Crystal & Symmetry & Case & Theory & Calculated smallest direct gap [eV] & expt. \\
\hline
hexagonal WO3 & P6/mmm & +1% uniaxial strain along [11-20] & HSE06@PBE & 2.864 & unstrained WO3 (P21/c): smallest direct gap 3.5 eV (direct optical gap, photoelectrochemical) \\
AlGaO$_{3}$ & No. 161 & (11-20) biaxial strain, ε = -1% & HSE06@PBE & 5.881 & AlGaO3 (alloy, R-3c): band gap 6.45 eV (film, XPS energy-loss onset) \\
BaSrHf2O6 & P4/mmm & +1.5% biaxial strain in the (110) plane & HSE06@PBE & 5.509 & - \\
KLiBi$_{2}$O$_{6}$ & No. 155 & -3% strain along [1-100], no Poisson relaxation & HSE06@PBE & 0.929 & - \\